Simulation summary

MgSc7 (space group P-6m2) (+1.2% biaxial strain in the (0001) plane) was studied in LAK, where its density of states N(E) averaged over approximately EF ± 0.2 eV equals 1.737 states/eV per atom. Within vdW-DF-cx, InScGe (space group F-43m) (on the lattice of ScAuGe) is found to have a density of states N(E) averaged over approximately EF ± 0.2 eV of 0.754 states/eV per atom and an average electron speed at the Fermi level of 4.699 10⁵ m/s. Within PBEsol, Mg2Lu (space group P63/mmc) is found to have a density of states N(E) averaged over approximately EF ± 0.2 eV of 0.917 states/eV per atom. AgNa (space group Fd-3m) (on the lattice of NaIn) was studied in PBE, where its density of states N(E) averaged over approximately EF ± 0.2 eV equals 0.336 states/eV per atom, its average electron speed at the Fermi level equals 8.505 10⁵ m/s, its free-carrier plasma energy averaged over all directions equals 5.291 eV and its direction-averaged resistivity scaling figure of merit (ρ0λ) equals 16.53 10⁻¹⁶ Ω m². CuAgCd (space group Imma) (-2% biaxial strain in the (010) plane) was studied in AM05, where its density of states N(E) averaged over approximately EF ± 0.2 eV equals 0.324 states/eV per atom. IrPt3Si4 (space group Pm) was studied in PBEsol, where its density of states N(E) averaged over approximately EF ± 0.2 eV equals 0.239 states/eV per atom. Within PBEsol, NbVO4 (space group Cmmm) (+1% biaxial strain in the (001) plane) is found to have a density of states N(E) averaged over approximately EF ± 0.2 eV of 0.535 states/eV per atom, a spin polarization near EF of 80.96 %, a maximum atom-resolved spin moment of 1.459 Bohr magnetons, an E(ε) − E(0) of 2.220 meV per atom and an avg. in-plane stress (+ = tension) of 3.698 GPa. Experimentally, unstrained FeNi3 (Cu3Au type, Pm-3m) has an ordered moment of 2.97 μB (for Fe, ordered, neutron diffraction). awaruite (FeNi3) (+2.4% biaxial strain in the (001) plane) was studied in PBEsol, where its density of states N(E) averaged over approximately EF ± 0.2 eV equals 0.767 states/eV per atom, its average electron speed at the Fermi level equals 3.130 10⁵ m/s, its spin polarization near EF equals -60.70 %, its maximum atom-resolved spin moment equals 2.858 Bohr magnetons, its E(ε) − E(0) equals 9.848 meV per atom and its avg. in-plane stress (+ = tension) equals 5.840 GPa. Nb2TaTiN4 (space group R-3m) was studied in LDA, where its density of states N(E) averaged over approximately EF ± 0.2 eV equals 0.423 states/eV per atom. ordered CdSnS1.5Te0.5 (space group Pmmm) was studied in BLYP, where its density of states N(E) averaged over approximately EF ± 0.2 eV equals 0.194 states/eV per atom. Within PW91+U, LaTiO2S (space group P4/mmm) is found to have a density of states N(E) averaged over approximately EF ± 0.2 eV of 0.383 states/eV per atom. MgIn3 (space group P4/mmm) (started as Cmmm) was studied in MS2, where its density of states N(E) averaged over approximately EF ± 0.2 eV equals 0.455 states/eV per atom. Sn2SiGe3 (space group P3m1) (+2% biaxial strain in the (0001) plane) was studied in LDA, where its density of states N(E) averaged over approximately EF ± 0.2 eV equals 0.042 states/eV per atom, its E(ε) − E(0) equals 8.787 meV per atom and its avg. in-plane stress (+ = tension) equals 2.720 GPa. hcp rhenium (space group P6_3/mmc) was studied in PBE+rVV10L, where its density of states N(E) averaged over approximately EF ± 0.2 eV equals 0.800 states/eV per atom, its free-carrier plasma energy averaged over all directions equals 7.527 eV, its ħω_p,ab equals 6.900 eV, its intraband plasma energy for polarisation parallel to the c axis equals 8.647 eV, its direction-averaged resistivity scaling figure of merit (ρ0λ) equals 5.993 10⁻¹⁶ Ω m² and its in-plane ρλ product equals 7.101 10⁻¹⁶ Ω m². Ga3PSb2 (space group P3m1) was studied in PBEsol, where its density of states N(E) averaged over approximately EF ± 0.2 eV equals 0.049 states/eV per atom. ordered Zr0.2Ti0.8N (space group I4/m) was studied in WC, where its density of states N(E) averaged over approximately EF ± 0.2 eV equals 0.424 states/eV per atom. Ba2CdOsO6 (space group Fm-3m) was studied in r2SCAN, where its density of states N(E) averaged over approximately EF ± 0.2 eV equals 0.512 states/eV per atom, its spin polarization near EF equals 100 % and its maximum atom-resolved spin moment equals 1.409 Bohr magnetons. NbTiO4 (space group I-4m2) (+0.8% biaxial strain in the (001) plane) was studied in PW91, where its density of states N(E) averaged over approximately EF ± 0.2 eV equals 0.580 states/eV per atom, its spin polarization near EF equals 68.47 % and its maximum atom-resolved spin moment equals 0.397 Bohr magnetons. Within PBEsol, V5CN4 (space group R-3m) (+2% biaxial strain in the (11-20) plane) is found to have a density of states N(E) averaged over approximately EF ± 0.2 eV of 0.762 states/eV per atom, an E(ε) − E(0) of 13.29 meV per atom and an avg. in-plane stress (+ = tension) of 11.97 GPa. Within rSCAN, SnAgAu2 (space group P-6m2) is found to have a density of states N(E) averaged over approximately EF ± 0.2 eV of 0.449 states/eV per atom and an average electron speed at the Fermi level of 8.582 10⁵ m/s. FeCoPt2 (space group F-43m) was studied in r2SCAN, where its density of states N(E) averaged over approximately EF ± 0.2 eV equals 0.790 states/eV per atom, its average electron speed at the Fermi level equals 3.766 10⁵ m/s, its spin polarization near EF equals -58.69 % and its maximum atom-resolved spin moment equals 3.292 Bohr magnetons. MoIrO5 (space group Amm2) (+3% biaxial strain in the (001) plane, other dimensions held) was studied in PBE, where its density of states N(E) averaged over approximately EF ± 0.2 eV equals 0.347 states/eV per atom, its E(ε) − E(0) equals 36.29 meV per atom and its avg. in-plane stress (+ = tension) equals 13.79 GPa. Ba2SrSi6 (space group P-3m1) was studied in LDA, where its density of states N(E) averaged over approximately EF ± 0.2 eV equals 0.302 states/eV per atom. Within PBE, Fe3Co2 (space group I4/mmm) (+2.25% biaxial strain in the (001) plane, other dimensions held) is found to have a density of states N(E) averaged over approximately EF ± 0.2 eV of 0.593 states/eV per atom, a spin polarization near EF of -51.47 % and a maximum atom-resolved spin moment of 2.830 Bohr magnetons. AuSrH3 (space group Pm-3m) was studied in rVV10, where its density of states N(E) averaged over approximately EF ± 0.2 eV equals 0.142 states/eV per atom. AlWN2 (space group P3m1) was studied in PW91, where its density of states N(E) averaged over approximately EF ± 0.2 eV equals 0.674 states/eV per atom and its average electron speed at the Fermi level equals 2.392 10⁵ m/s. MgNi (space group Pm-3m) was studied in PBEsol, where its density of states N(E) averaged over approximately EF ± 0.2 eV equals 0.584 states/eV per atom. Experiment gives MnAuSb (F-43m) an ordered moment of 4.2 μB (for Mn). C1b MnAuSb was studied in PBEsol (remark: not the ground state), where its density of states N(E) averaged over approximately EF ± 0.2 eV equals 0.460 states/eV per atom, its average electron speed at the Fermi level equals 4.611 10⁵ m/s, its spin polarization near EF equals -32.37 % and its maximum atom-resolved spin moment equals 4.212 Bohr magnetons. A sheet of HfZrSe2Te2 was studied in PBE (remark: doubtful), where its density of states N(E) averaged over approximately EF ± 0.2 eV equals 0.176 states/eV per atom. Sn2Ag3Ni3 (space group P-4m2) (-1% biaxial strain in the (110) plane) was studied in LDA, where its density of states N(E) averaged over approximately EF ± 0.2 eV equals 0.484 states/eV per atom, its E(ε) − E(0) equals 0.860 meV per atom and its avg. in-plane stress (+ = tension) equals -0.755 GPa. Fe3MoGe4 (space group R3) was studied in RPBE, where its density of states N(E) averaged over approximately EF ± 0.2 eV equals 0.947 states/eV per atom, its spin polarization near EF equals -32.42 % and its maximum atom-resolved spin moment equals 1.587 Bohr magnetons. LaB6 (space group Pm-3m) (at 6 GPa) was studied in LDA, where its density of states N(E) averaged over approximately EF ± 0.2 eV equals 0.129 states/eV per atom.